Compound & Symmetry & System & Functional & Result & experimental value \\
\hline
Nb7 O32 Si8 Ta1 & I-42m & - & DFT-r2SCAN & volumetric mass density 5.09 g/cc; decomposition energy ΔEd (compound minus competing phases) 112 meV per atom; cohesive energy (E_coh) 6.58 eV/atom & - \\
Ag2 Al1 In1 Te4 & I-4 & - & DFT-HSE06 & calculated smallest direct gap 1.52 eV & - \\
Cu1 I4 Na3 & Pmn21 & - & DFT-HSE06 & calculated VBM–CBM gap 3.75 eV & - \\
C16 Zr2Fe & - & (101) slab & DFT-r2SCAN & work function Φ 3.57 eV & - \\
Mo3 Nb4 Ti1 & P4mm & copper dissolved at low concentration & DFT-r2SCAN & ΔH_sol(Cu) -0.39 eV; enthalpy of solution of Cu at saturation -0.04 eV; Cu solute misfit volume ΔV -2.7 Å³; enthalpy of solution at saturation relative to that from the pure element 0.35 eV & - \\
BiTeI & P3m1 & - & HSE06+D3 & calculated VBM–CBM gap 1.56 eV & band gap = 0.38 eV (trigonal layered ambient-pressure phase) \\
Bi1 Fe1 Pd6 & Fm-3m & - & DFT-r2SCAN & volumetric mass density 11.87 g/cc; decomposition energy ΔEd (compound minus competing phases) 41 meV per atom; cohesive energy (E_coh) 4.10 eV/atom; Fermi-level density of states 0.18 per eV per atom & - \\
Al1 C8 O16 Ti48 & P31m & no spin & DFT-r2SCAN & volumetric mass density 4.90 g/cc; cohesive energy (E_coh) 6.08 eV/atom; Fermi-level density of states 0.615 per eV per atom & - \\